Computed values

When Ga4PAs3 (P3m1) (at 4.5 GPa) is calculated with PBE, the calculated smallest direct gap is 0.752 eV. Measurements on Ga4PAs3 (alloy, F-43m) find a band gap of 1.72 eV (film, photoluminescence). We ran PBE0 on willemite-II Si3N4 (I-43d) (-1.5% biaxial strain in the (001) plane, other dimensions held) and found that its calculated band gap is 6.30 eV. In the lab, unstrained Si3N4 (amorphous) shows a band gap of 4.8 eV (photoelectron spectroscopy). We ran r2SCAN on CoAgZn2 (P4/mmm) (-0.5% (001) biaxial strain) (remark: doubtful) and found that its density of states within about 0.2 eV of the Fermi level is 0.486 states/eV per atom. We ran PBE0@PBE on zinc metagermanate (ZnGeO3) (Ibam) and found that its calculated band gap is 4.96 eV. We ran PBEsol on La2PbGeO6 (P4/mmm) and found that its formation energy is -1.97 eV/atom. We ran PBE on HfZr3O8 (P4/mmm) (at 7.5 GPa) and found that its calculated band gap is 3.44 eV. When LiAu (I41/amd) is calculated with PBEsol, the density is 10.74 g/cm³, the mean distance to the nearest neighbour is 2.746 Å, the lattice constant a is 4.673 Å, the lattice constant c is 5.774 Å and the shortest distance from Au to another atom is 2.746 Å. When Al4As3P (P-43m) is calculated with PBE, the static dielectric constant is 11.3.